Computed values

orthorhombic ordered Hf₀.₂₅Zr₀.₅Ti₀.₂₅N (space group Pmm2, no. 25) was studied in r²SCAN, where its length of lattice vector a equals 3.120 angstrom, its unit-cell edge length b equals 5.384 angstrom, its length of lattice vector c equals 5.397 angstrom, its density ρ equals 8.514 g/cc, its mean nearest-neighbour (NN) spacing equals 2.223 angstrom and its distance from nitrogen to the closest atom in its first coordination shell equals 2.200 angstrom. Cd2PI (space group P3m1) (-2.4% biaxial strain in the (0001) plane) was studied in rev-vdW-DF2, where its length of lattice vector a equals 4.287 angstrom, its length of lattice vector c equals 7.738 angstrom, its density ρ equals 5.159 g/cc, its mean nearest-neighbour (NN) spacing equals 2.599 angstrom, its distance from phosphorus to the closest atom in its first coordination shell equals 2.459 angstrom and its longest P–X distance (X = first-shell neighbor) equals 2.485 angstrom. Ge3Si3N8 (space group Pm) (-0.5% uniaxial strain along [100]) was studied in GGA-PBE, where its length of lattice vector a equals 7.833 angstrom, its unit-cell edge length b equals 3.019 angstrom, its length of lattice vector c equals 7.902 angstrom, its density ρ equals 4.237 g/cc, its mean nearest-neighbour (NN) spacing equals 1.778 angstrom and its distance from silicon to the closest atom in its first coordination shell equals 1.743 angstrom. Within GGA-PBE, a two-dimensional crystal of ZrSnS₄ is found to have a length of lattice vector a of 3.678 angstrom, a unit-cell edge length b of 6.477 angstrom, a mean nearest-neighbour (NN) spacing of 2.571 angstrom and a height difference Δz between the highest and lowest atoms of 2.931 angstrom. Hf3ZrSe8 (space group C2/m) (-0.8% biaxial strain in the (100) plane) was studied in PBE+D3(BJ), where its length of lattice vector a equals 25.17 angstrom, its unit-cell edge length b equals 3.694 angstrom, its length of lattice vector c equals 6.385 angstrom, its density ρ equals 7.277 g/cc, its mean nearest-neighbour (NN) spacing equals 2.661 angstrom and its distance from selenium to the closest atom in its first coordination shell equals 2.658 angstrom. orthorhombic HfWO₅ (space group Pmn2₁, no. 31) (+2% (100) biaxial strain) was studied in r²SCAN, where its length of lattice vector a equals 3.788 angstrom, its unit-cell edge length b equals 4.004 angstrom, its length of lattice vector c equals 13.47 angstrom, its density ρ equals 7.189 g/cc, its mean nearest-neighbour (NN) spacing equals 1.899 angstrom and its distance from hafnium to the closest atom in its first coordination shell equals 1.999 angstrom. WReSe4 (space group P-6m2) was studied in rev-vdW-DF2, where its length of lattice vector a equals 3.308 angstrom, its length of lattice vector c equals 12.93 angstrom, its density ρ equals 9.296 g/cc and its mean nearest-neighbour (NN) spacing equals 2.539 angstrom. Within GGA-PBEsol, Cd2SiMoO7 (space group Cm) (-1% uniaxial strain along [010]) is found to have a length of lattice vector a of 6.629 angstrom, a unit-cell edge length b of 9.056 angstrom, a length of lattice vector c of 5.091 angstrom, a density ρ of 5.085 g/cc, a mean nearest-neighbour (NN) spacing of 1.796 angstrom and a distance from molybdenum to the closest atom in its first coordination shell of 1.774 angstrom. Within GGA-PBE, rhombohedral NiMn₂SnO₆ (space group R3, no. 146) is found to have a length of lattice vector a of 5.184 angstrom, a length of lattice vector c of 13.94 angstrom, a density ρ of 5.885 g/cc, a mean nearest-neighbour (NN) spacing of 1.997 angstrom, a distance from oxygen to the closest atom in its first coordination shell of 1.957 angstrom and a longest O–X distance (X = first-shell neighbor) of 2.180 angstrom. Within PBE+D3(BJ), hexagonal TiMoSe₄ (space group P-6m2, no. 187) (+1.5% uniaxial deformation along [0001]) is found to have a length of lattice vector a of 3.352 angstrom, a length of lattice vector c of 12.69 angstrom, a density ρ of 6.183 g/cc, a mean nearest-neighbour (NN) spacing of 2.540 angstrom, a distance from molybdenum to the closest atom in its first coordination shell of 2.542 angstrom and a longest Mo–X distance (X = first-shell neighbor) of 2.542 angstrom. Within GGA-PBEsol, monoclinic ordered Na₀.₅Li₀.₅VSe₂ (space group P2/m, no. 10) (-0.75% uniaxial deformation along [001]) is found to have a length of lattice vector a of 6.473 angstrom, a unit-cell edge length b of 3.613 angstrom, a length of lattice vector c of 6.555 angstrom, a density ρ of 4.849 g/cc, a mean nearest-neighbour (NN) spacing of 2.603 angstrom and a distance from vanadium to the closest atom in its first coordination shell of 2.516 angstrom. In the lab, unstrained CaGa2P2 (hexagonal, P63/mmc) shows a = 3.824, c = 16.393 Å (single crystal, 200 K) and a density of 3.853 g/cm³ (single crystal, 200 K, X-ray density). Within GGA-PBE, hexagonal CaGa₂P₂ (space group P6₃/mmc, no. 194) (+1.6% (0001) biaxial strain) is found to have a length of lattice vector a of 3.931 angstrom, a length of lattice vector c of 16.40 angstrom, a density ρ of 3.653 g/cc, a mean nearest-neighbour (NN) spacing of 2.568 angstrom, a distance from calcium to the closest atom in its first coordination shell of 2.945 angstrom and a longest Ca–X distance (X = first-shell neighbor) of 2.945 angstrom. Within PBE+D3(BJ), trigonal TaWS₂Se₂ (space group P3m1, no. 156) (+3% (0001) biaxial strain) is found to have a length of lattice vector a of 3.388 angstrom, a length of lattice vector c of 12.25 angstrom, a density ρ of 8.000 g/cc, a mean nearest-neighbour (NN) spacing of 2.502 angstrom, a distance from sulfur to the closest atom in its first coordination shell of 2.449 angstrom and a longest S–X distance (X = first-shell neighbor) of 2.472 angstrom. Within GGA-PBEsol, cubic TaGe (space group F-43m, no. 216) (under an applied pressure of 4 GPa) is found to have a length of lattice vector a of 5.706 angstrom, a density ρ of 9.067 g/cc, a mean nearest-neighbour (NN) spacing of 2.471 angstrom and an average of the 4 shortest interatomic distances from the Ta site of 2.471 angstrom. In experiments on unstrained La2Zr2O7 (pyrochlore, Fd-3m), a = 10.786 Å (single crystal, X-ray diffraction) and the density is 6.07 g/cm³ (single crystal, X-ray density, X-ray diffraction). Within GGA-PBEsol, La₂Zr₂O₇ pyrochlore (-0.5% uniaxial deformation along [111]) is found to have a length of lattice vector a of 10.73 angstrom, a density ρ of 6.153 g/cc, a mean nearest-neighbour (NN) spacing of 2.156 angstrom, a distance from lanthanum to the closest atom in its first coordination shell of 2.318 angstrom, a longest La–X distance (X = first-shell neighbor) of 2.615 angstrom and a strain averaged over the two transverse directions of 0.134 %. Within GGA-PBE, orthorhombic Fe₂Co₂PtNi₃ (space group Pmm2, no. 25) (-0.8% uniaxial deformation along [100]) is found to have a length of lattice vector a of 3.601 angstrom, a unit-cell edge length b of 3.644 angstrom, a length of lattice vector c of 7.201 angstrom, a density ρ of 10.56 g/cc, a mean nearest-neighbour (NN) spacing of 2.509 angstrom and a distance from platinum to the closest atom in its first coordination shell of 2.561 angstrom. Measurements on ZnO (P63mc) find a = 3.25, c = 5.206 Å and a density of 5.61 g/cm³ (theoretical density). Within PBE+D3(BJ), zincite (ZnO) is found to have a length of lattice vector a of 3.263 angstrom, a length of lattice vector c of 5.269 angstrom, a density ρ of 5.564 g/cc, a mean nearest-neighbour (NN) spacing of 1.989 angstrom and a smallest separation between any zinc atom and another atom of 1.989 angstrom. rhombohedral InVC₂ (space group R3m, no. 160) (+4.5% (11-20) biaxial strain) was studied in GGA-PBEsol, where its length of lattice vector a equals 3.490 angstrom, its length of lattice vector c equals 17.03 angstrom, its density ρ equals 5.494 g/cc, its mean nearest-neighbour (NN) spacing equals 1.966 angstrom, its distance from vanadium to the closest atom in its first coordination shell equals 1.816 angstrom and its longest V–X distance (X = first-shell neighbor) equals 2.092 angstrom. W4MoN5 (space group P-6m2) (+2% biaxial strain in the (0001) plane) was studied in GGA-PBEsol, where its length of lattice vector a equals 2.902 angstrom, its length of lattice vector c equals 14.18 angstrom, its density ρ equals 14.47 g/cc, its mean nearest-neighbour (NN) spacing equals 2.184 angstrom, its distance from nitrogen to the closest atom in its first coordination shell equals 2.159 angstrom and its longest N–X distance (X = first-shell neighbor) equals 2.223 angstrom. Within PBE+U, rhombohedral Co₈InO₁₃ (space group R-3, no. 148) is found to have a length of lattice vector a of 8.038 angstrom and a length of lattice vector c of 12.98 angstrom. monoclinic CuSb₄AlTe₈ (space group C2/m, no. 12) (-1% uniaxial deformation along [010]) was studied in rev-vdW-DF2, where its length of lattice vector a equals 26.98 angstrom, its unit-cell edge length b equals 4.197 angstrom, its length of lattice vector c equals 7.326 angstrom, its density ρ equals 6.429 g/cc, its mean nearest-neighbour (NN) spacing equals 2.908 angstrom and its distance from antimony to the closest atom in its first coordination shell equals 2.922 angstrom. Within GGA-PBE, monoclinic Sc₄O₃S₃ (space group P2/m, no. 10) is found to have a length of lattice vector a of 6.380 angstrom, a unit-cell edge length b of 3.358 angstrom, a length of lattice vector c of 7.693 angstrom, a density ρ of 3.359 g/cc, a mean nearest-neighbour (NN) spacing of 2.261 angstrom and a conventional unit cell angle β of 103.7 °. monoclinic ordered Ta₀.₂₅Nb₀.₇₅As₀.₅P₀.₅ (space group Cm, no. 8) (-2% (001) biaxial strain) was studied in r²SCAN, where its length of lattice vector a equals 11.85 angstrom, its unit-cell edge length b equals 3.309 angstrom, its length of lattice vector c equals 6.934 angstrom, its density ρ equals 8.540 g/cc, its mean nearest-neighbour (NN) spacing equals 2.535 angstrom and its distance from tantalum to the closest atom in its first coordination shell equals 2.499 angstrom. Within PBE+D3(BJ), orthorhombic NbW₃Se₈ (space group Imm2, no. 44) (under an applied pressure of 4 GPa) is found to have a length of lattice vector a of 3.274 angstrom, a unit-cell edge length b of 24.44 angstrom, a length of lattice vector c of 5.671 angstrom, a density ρ of 9.340 g/cc, a mean nearest-neighbour (NN) spacing of 2.527 angstrom and a distance from selenium to the closest atom in its first coordination shell of 2.521 angstrom. Within r²SCAN, triclinic ordered Si₂.₇₅Ge₀.₂₅N₄ (space group P1, no. 1) (-2% uniaxial deformation along [001]) is found to have a length of lattice vector a of 5.670 angstrom, a unit-cell edge length b of 7.774 angstrom, a length of lattice vector c of 7.627 angstrom, a density ρ of 3.429 g/cc, a mean nearest-neighbour (NN) spacing of 1.725 angstrom and a distance from nitrogen to the closest atom in its first coordination shell of 1.707 angstrom. Experimentally, Cu3Al (Fm-3m) has a = 5.84 Å (DO_3). β1-Cu₃Al was studied in GGA-PBEsol, where its length of lattice vector a equals 5.786 angstrom, its density ρ equals 7.461 g/cc and its mean nearest-neighbour (NN) spacing equals 2.506 angstrom. Within GGA-PBE, WMoO6 (space group Cmm2) (-1% uniaxial strain along [100]) is found to have a length of lattice vector a of 10.70 angstrom, a unit-cell edge length b of 10.84 angstrom, a length of lattice vector c of 3.968 angstrom, a density ρ of 5.425 g/cc, a mean nearest-neighbour (NN) spacing of 1.783 angstrom and a distance from oxygen to the closest atom in its first coordination shell of 1.731 angstrom. As measured, BiSI (Pnma) has a = 8.46, b = 4.14, c = 10.15 Å (diffraction, on the paper's own axes) and a density of 6.87 g/cm³ (298 K, X-ray). Within r²SCAN+D3(BJ), demicheleite-(I) (BiSI) (space group Pnma) is found to have a length of lattice vector a of 8.595 angstrom, a unit-cell edge length b of 4.172 angstrom, a length of lattice vector c of 10.39 angstrom, a density ρ of 6.556 g/cc and a mean nearest-neighbour (NN) spacing of 2.799 angstrom. Experiment gives BaSi2 (P-3m1) a = 4.047, c = 5.33 Å (high-pressure form, EuGe2 type, X-ray diffraction) and a density of 4.26 g/cm³ (high-pressure form, EuGe2 type). trigonal BaSi₂ was studied in GGA-PBEsol, where its length of lattice vector a equals 4.048 angstrom, its length of lattice vector c equals 5.207 angstrom, its density ρ equals 4.348 g/cc, its mean nearest-neighbour (NN) spacing equals 2.702 angstrom, its distance from barium to the closest atom in its first coordination shell equals 3.283 angstrom and its longest Ba–X distance (X = first-shell neighbor) equals 3.283 angstrom. Within r²SCAN, tetragonal La₂Hf₂O₅Se₂ (space group I4/mmm, no. 139) (under an applied pressure of 4 GPa) is found to have a length of lattice vector a of 4.018 angstrom, a length of lattice vector c of 24.35 angstrom, a density ρ of 7.371 g/cc, a mean nearest-neighbour (NN) spacing of 2.288 angstrom and an average of the 4 shortest interatomic distances from the La site of 2.576 angstrom. orthorhombic Sr₂RhO₂S₂ (space group Imm2, no. 44) was studied in GGA-PBE, where its length of lattice vector a equals 4.018 angstrom, its unit-cell edge length b equals 4.541 angstrom, its length of lattice vector c equals 14.35 angstrom, its density ρ equals 4.748 g/cc, its mean nearest-neighbour (NN) spacing equals 2.291 angstrom and its distance from strontium to the closest atom in its first coordination shell equals 2.386 angstrom. Within GGA-PBE, tetragonal Zr₂FeB₂ (space group P4/mbm, no. 127) is found to have a length of lattice vector a of 6.072 angstrom, a length of lattice vector c of 3.444 angstrom, a density ρ of 6.797 g/cc, a mean nearest-neighbour (NN) spacing of 2.223 angstrom, a distance from zirconium to the closest atom in its first coordination shell of 2.499 angstrom and a longest Zr–X distance (X = first-shell neighbor) of 2.504 angstrom.